{"formula": "monoclinic Au4 Pd1", "sg": "C2/m", "case": "(001) facet, film 6.0 angstroms in thickness", "xc": "PET-OMat-S (machine-learned potential)", "surface formation energy [J/m^2]": 0.88}
{"formula": "tetragonal Cd2 Hg1 Te3", "sg": "I4̄m2", "case": "(100) facet, film 9.4 angstroms in thickness", "xc": "HSE06@PBE", "computed direct gap E_g,dir [eV]": 1.645}
{"formula": "trigonal S6 Ti2 Zr1", "sg": "P3̄m1", "case": "Br_S center (site 2 of 3), dopant: Br, 16.7%", "xc": "r2SCAN meta-GGA", "remark": "doubtful", "total magnetization of the cell [Bohr magnetons]": 0.248, "largest on-site spin moment [Bohr magnetons]": 0.121}
{"formula": "orthorhombic TiGe₂ (titanium digermanide)", "sg": "Immm", "case": "(010) facet, film 3.5 angstroms in thickness", "xc": "r2SCAN meta-GGA", "vacuum work function [eV]": 4.83}
{"formula": "rutile SnO2", "sg": "P42/mnm", "case": "neutral H interstitial, under +3% of biaxial strain in the (001) plane, 24-atom cell, O-rich", "xc": "DFT-LDA", "E_form [eV]": 0.06}
{"formula": "TiAl2", "sg": "Cmmm", "case": "(010) surface, 12.2 Å film", "xc": "DFT (PBEsol)", "vacuum work function [eV]": 4.30}
{"formula": "SnSiO4", "sg": "Pc", "xc": "SCAN", "remark": "doubtful", "m_h* (harmonic average over directions) [m₀]": 4.767}
{"formula": "monoclinic Au1 Cu1 Hf4", "sg": "C2/m", "xc": "PET-OMAD-S (machine-learned potential)", "atomic volume [Å³/atom]": 19.1}
{"formula": "monoclinic Ge1 I2 La2", "sg": "C2/m", "xc": "DFT-LDA", "computed energy band gap [eV]": 0.27}
{"formula": "orthorhombic Cd3 S1 Se2", "sg": "Immm", "case": "(001) facet, film 17.7 angstroms in thickness", "xc": "DFT-LDA", "vacuum work function [eV]": 5.30}
{"formula": "tetragonal GaTe (gallium monotelluride)", "sg": "I4/mcm", "measured": "GaTe (C2/m): volume 29.94 Å³/atom (diffraction)", "xc": "MACE-MPA-0 (machine-learned potential)", "atomic volume [Å³/atom]": 28.7}
{"formula": "tetragonal Cd2 Hg1 Se1 Te2", "sg": "I4̄m2", "case": "(100) facet, film 6.9 angstroms in thickness", "xc": "revPBE+D3", "E_vac − E_VBM [eV]": 5.11}
{"formula": "cubic ordered Hf₀.₇₅Ti₀.₂₅N", "sg": "Pm3̄m", "case": "C_N center (next to 4 Hf and 2 Ti), 1 out of 16", "xc": "DFT (PBE)", "unit-cell parameter a [Å]": 4.493, "⟨d_NN⟩ (dopant site, 6-fold coordination) [Å]": 2.213, "per-atom volume change ΔV/V_0 [%]": 0.465}
{"formula": "monoclinic Bi1 Sb3 Se2 Te4", "sg": "Cm", "xc": "DFT (PBE)", "lowest zone-center optical phonon frequency (negative if imaginary) [cm^-1]": 35.54}
{"formula": "monoclinic Bi1 Ge2 Sb1 Te5", "sg": "Cm", "xc": "DFT (PBEsol)", "unit-cell parameter a [Å]": 13.42, "length of lattice vector b [Å]": 6.066, "lattice parameter c [Å]": 9.503}
{"formula": "TiSi", "sg": "Cmmm", "case": "(010) surface, 12.5 Å film", "measured": "bulk TiSi (Pnma): band gap 0 eV (metallic, no gap)", "xc": "r2SCAN meta-GGA", "computed energy band gap [eV]": 0.00}